zincblende zinc polonide; r²SCAN+rVV10; D_calc 7.33 g cm⁻³; energy relative to competing phases -260 meV/atom; cohesive energy 2.34 eV/atom [experimental value: density = 7.2 g/cm³ (sphalerite)]
CsInF2 (space group C2/c); hybrid DFT (HSE06); calculated min. direct gap 3.46 eV
Sr2AgO3 (space group Immm); r²SCAN+rVV10; net spin moment 0.00 μ_B/atom
L10 CdPd; phonons alone in r²SCAN, at 300 K; electron MFP at 300 K 37.6 nm
AgO (space group P42/mmc); DFT (r2SCAN); volume per atom 14.5 Å3/atom [experimental value: AgO (C2/c): volume = 13.33 Å³/atom (diffraction)]
osmium disilicide (space group No. 139), spin-restricted; DFT (r2SCAN); formation energy per atom 0.09 eV/atom [experimental value: OsSi2 (Cmce): formation enthalpy = -24.6 kcal/mol (298 K)]
α-Sn4Ir; DFT (r2SCAN); D_calc 9.49 g cm⁻³; energy relative to competing phases 13 meV/atom; cohesive energy 4.20 eV/atom; total DOS at the Fermi energy 0.25 per eV per atom
Ba2LaTaO6 (space group R-3); hybrid DFT (HSE06); formation energy per atom -3.19 eV/atom